Calculations on Mo3N6WZr2 (No. 156) (biaxially strained by +1% in the (11-20) plane) with PBEsol yield a volume of 10.6 Å³/atom.
With PET-OMat-S (machine-learned potential), we obtain for HfN4Zr3 (No. 166) (-0.75% uniaxial strain parallel to [0001]) an energy relative to the unstrained cell of 0.550 meV/atom and a uniaxial stress, positive in tension of -1.954 GPa.
Calculations on Ge3PbSe4 (No. 6) (biaxially strained by -1.5% in the (001) plane) with B3LYP yield a calculated smallest direct gap of 1.896 eV.
With PBEsol, we obtain for C2SiSn (No. 25) a volume of 14.7 Å³/atom.
Calculations on Ge4Si3Sn (No. 215) (biaxially strained by -1% in the (001) plane) with PBEsol yield a lowest optical phonon at the zone centre (negative if imaginary) of 64.99 cm⁻¹.
With PBEsol, we obtain for pyrite-type magnesium ditelluride a lattice constant a of 7.000 Å, a density of 5.414 g/cm³, a mean distance to the nearest neighbour of 2.822 Å, a shortest distance from Mg to its first shell of neighbours of 2.927 Å and a longest distance from Mg to its first shell of neighbours of 2.927 Å. Measurements on it find a = 7.025 Å (diffraction).
Calculations on B2C2Cd3Pb3 (No. 187) with PBE yield a density of states within about 0.2 eV of the Fermi level of 0.414 states/eV per atom.
With PBE, we obtain for anatase titania (No. 141) (biaxially strained by -1.2% in the (001) plane) a volume of 11.6 Å³/atom. Experimentally, unstrained TiO2 (I41/amd) has a volume of 11.36 Å³/atom (diffraction).
Calculations on C4MoNbTa2 (No. 12) (biaxially strained by +1.5% in the (100) plane) with revPBE yield a density of states within about 0.2 eV of the Fermi level of 0.305 states/eV per atom.
Calculations on low cristobalite (silicon dioxide) (4 GPa) with HSE06@PBE yield a calculated band gap of 7.75 eV. Experimentally, SiO2 (phase not stated) at ambient pressure has a band gap of 9.0 eV (indirect).
With rev-vdW-DF2, we obtain for calcium zirconium oxide (No. 62) a calculated band gap of 4.09 eV.
Calculations on MgO6Zn5 (No. 157) with LDA yield a volume of 11.3 Å³/atom.
Calculations on dicalcium stannate (No. 55) (-1.5% uniaxial strain parallel to [001]) with PBE yield a volume of 13.3 Å³/atom. As measured, unstrained Ca2SnO4 (Pbam) has a volume of 13.02 Å³/atom (diffraction).
With PBE, we obtain for O5TiW (No. 31) (+1.5% shear deformation between [010] and [100]) an energy relative to the unstrained cell of 0.515 meV/atom and a shear stress of 0.813 GPa.
Calculations on CoO4VZn (No. 91) with PBE+U yield a lattice constant a of 6.003 Å and a lattice constant c of 8.501 Å.
With PBE, we obtain for CuS4TlY2 (No. 63) a mean electron mass of 0.59 m_e.